Computed values

- C₈H₁₈N₂Te₄ [C2/m]: rev-vdW-DF2 CBM effective mass 1.31 m_0
- Ag4Cl2IBr [Fmm2]: r2SCAN meta-GGA mean atomic volume 30 A^3/atom
- ZnHg₂Sb₂ [P3m1]: HSE06 hybrid DFT mean atomic volume 26 A^3/atom
- W2MnPtNi2 [P4mm], +0.8% biaxial strain in the (100) plane: DFT (PBEsol) mean density of states in a window of roughly ±0.4 eV centred on EF 0.916 states/eV per atom, highest spin magnetic moment among all atomic sites 2.735 μB, energy difference ΔE with respect to the unstrained lattice 2.536 meV per atom, average in-plane stress (tensile positive) 3.856 GPa
- Cu₄Ca₃Sr [P3m1], under uniaxial strain of +1% in the [11̄00] direction: HSEsol mean density of states in a window of roughly ±0.2 eV centred on EF 0.434 states/eV per atom
- Ta2Sn3Te10 [P-3m1]: HSE06+D3(BJ) mean density of states in a window of roughly ±0.4 eV centred on EF 0.354 states/eV per atom
- CO₂ [P4₂/mnm]: PET-MAD-S 1.6+D3(BJ) (machine-learned potential) elastic tensor component C44 8.14 GPa, Hill-averaged Poisson ratio 0.293; vs experiment: CO2 (Pa-3): Poisson's ratio 0.26 (80 K)
- HfSc₅N₆ [C2/m], under uniaxial strain of -1.5% in the [100] direction: r2SCAN meta-GGA mean atomic volume 11 A^3/atom
- Pt4SSe6Te [P3m1]: r2SCAN+D3(BJ) mean density of states in a window of roughly ±0.4 eV centred on EF 0.248 states/eV per atom, polycrystalline shear modulus in the Voigt-Reuss-Hill approximation 30.26 GPa, Hill Young's modulus EH 74.65 GPa, elastic tensor component C11 176.7 GPa, elastic tensor component C12 56.44 GPa, elastic tensor component C13 30.87 GPa
- SnHf₂S₅Se [P3m1], biaxial ε∥ = +3%, (0001) plane: HSE06+D3 computed Eg^dir 2.288 eV, hole conductivity effective mass (directional harmonic mean) 0.346 m_0, average in-plane stress (tensile positive) 4.375 GPa
- PbSnO3 [R-3]: MACE-MPA-0 (machine-learned potential) (remark: doubtful: it relaxed to a cell whose proportions differ from the given one's by over 8%) polycrystalline shear modulus in the Voigt-Reuss-Hill approximation 12.61 GPa, Hill Young's modulus EH 33.09 GPa, elastic tensor component C11 119.0 GPa, elastic tensor component C12 47.02 GPa, elastic tensor component C13 9.97 GPa, elastic tensor component C33 16.21 GPa
- PtVMoTe6 [Cm]: DFT-LDA mean density of states in a window of roughly ±0.2 eV centred on EF 0.365 states/eV per atom
- V₂CuO₆ [P1̄]: optB86b-vdW+U net magnetization 0.1 μ_B/atom
- CaCoNiSi2 [Imma]: DFT-LDA (remark: doubtful: it includes the strain energy of another functional's geometry) enthalpy of formation -0.7 eV atom⁻¹
- SiH4 [I-43m], -1.6% biaxial strain in the (111) plane: rVV10 (remark: doubtful: two programs disagree under rVV10) mean atomic volume 12 A^3/atom
- Sr5Ag [P4/mmm]: HSE06 hybrid DFT lowest ω_opt(Γ) (< 0 if imaginary) 33.36 cm⁻¹
- CuSrTeF [P4/nmm]: HSE06 hybrid DFT mean atomic volume 21 A^3/atom
- GaMn₅ [Cmmm], (001) biaxial strain, ε∥ = +1%, ε⊥ = 0: DFT (PBEsol) mean nearest-neighbour (NN) spacing 2.389 Å, shortest Ga–X distance (X in the first shell) 2.523 Å, largest Ga–ligand distance in the first coordination shell 2.975 Å
- Pd₂TeSe₃ [Pc]: HSE06 hybrid DFT (remark: doubtful: it includes the strain energy of another functional's geometry) enthalpy of formation -0.3 eV atom⁻¹
- CuNb13O33 [C2/m], +1.5% biaxial strain in the (100) plane: r2SCAN meta-GGA computed VBM–CBM gap 1.0 eV
- Ru₂MnSb [Fm3̄m]: r2SCAN meta-GGA enthalpy of formation -0.2 eV atom⁻¹
- W₂TiTa [P4/mmm]: TPSS (remark: doubtful: it includes the strain energy of another functional's geometry) energy relative to the Fm3̄m ordering 12.38 meV per atom
- AgC₄N₃ [Ima2], pressurized to 6 GPa: rev-vdW-DF2 computed Eg^dir 2.880 eV
- CuIrAl10 [Pmmm], +2.25% shear strain between [010] and [001]: r2SCAN meta-GGA mean nearest-neighbour (NN) spacing 2.683 Å, shortest Cu–X distance (X in the first shell) 2.573 Å, largest Cu–ligand distance in the first coordination shell 2.843 Å
- Al₂Pd [Fm3̄m]: PET-OMat-S (machine-learned potential) K0 108 GPa
- C₂₂H₁₀Cl₄N₂ [P1̄], pressurized to 6 GPa: r2SCAN+rVV10 CBM effective mass 0.98 m_0
- ZnAl4As4Se [R3m]: MS2 (remark: doubtful: it includes the strain energy of another functional's geometry) enthalpy of formation -0.6 eV atom⁻¹
- CdRbSbCl₆ [P312], (0001) biaxial strain, ε∥ = +2.4%, ε⊥ = 0: MACE-MPA-0 (machine-learned potential) energy difference ΔE with respect to the unstrained lattice 4.928 meV per atom, average in-plane stress (tensile positive) 0.896 GPa
- Pd₅NiCo₆Fe₄ [P1̄]: BEEF-vdW mean density of states in a window of roughly ±0.4 eV centred on EF 1.051 states/eV per atom, spin polarisation of the electronic states near the Fermi level -69.48 %, highest spin magnetic moment among all atomic sites 2.688 μB
- Ru₇Ti₂ [Fmmm], under uniaxial strain of +0.5% in the [001] direction: r2SCAN meta-GGA largest Ti–ligand distance in the first coordination shell 3.227 Å, avg. transverse strain εT -0.167 %
- Mg6SnO8 [Fm-3m], +1.5% biaxial strain in the (001) plane: HSE06 hybrid DFT computed VBM–CBM gap 5.4 eV
- SnBaS₃ [Cmcm]: PET-MAD-S 1.6 (machine-learned potential) (remark: without LO-TO splitting) highest phonon wavenumber at q = 0 (without LO–TO splitting) 329 cm⁻¹